Simulation summary

At the GGA-PBEsol level, Ba substituting for Sr in SrNi2Si2N (space group I4/mmm) (1 in 5) shows a substitution energy of 0.42 eV. At the r2SCAN+rVV10 level, Co incorporated on the Ni sublattice in CaNi3Cu2 (space group P6/mmm, hexagonal) (1 in every 18 substituted) shows a density of states within about 0.4 eV of the Fermi level of 0.797 states/eV per atom, a spin polarisation near the Fermi level of -32.38 % and a largest spin moment on one atom of 1.873 μB. According to r²SCAN, a neutral vacancy on the Ti sublattice in Zr2TiAl3 (space group P63/mmc, hexagonal) (36-atom supercell) (remark: doubtful: the average over energy may be far from the value at the Fermi level itself, and can even change the other way) has a density of states within about 0.4 eV of the Fermi level of 0.789 states/eV per atom. At the HSE level, the (11-20) surface of Y3Sc2 (space group R-3m) (3.4 Å film) (remark: doubtful: it includes the strain energy of another functional's geometry) shows a surface energy of 1.23 J/m². At the PET-MAD-S 1.6 (machine-learned potential) level, La3Pd2Ge4 (space group C2/m, monoclinic) shows a shear modulus (Hill average) of 34.45 GPa, a Young's modulus (Hill average) of 89.33 GPa, a highest zone-centre vibration of the computed cell of 216.2 cm⁻¹, a Poisson's ratio (Hill average) of 0.296, a longitudinal speed of sound in a polycrystal of 4.020 km/s and a transverse speed of sound in a polycrystal of 2.162 km/s. At the HSE level, Ir substituting for Ti in tetragonal SrTiO3 (space group I4/mcm) (1 in 8) (remark: doubtful) shows a calculated widest gap near the Fermi level of 1.198 eV. Experiment gives SrTiO3 (perovskite, I4/mcm) a band gap of 3.25 eV (single crystal, 8 K, time-gated photoluminescence). According to HSE, Zr2AuC (100) (space group Cmcm, orthorhombic) (6.5 Å thick layer) has a calculated band gap of 0.00 eV. According to GGA-PBEsol, tetragonal WO3 (101) (space group P4/ncc, tetragonal) (6.6 Å thick layer) has an ionization potential of 8.42 eV.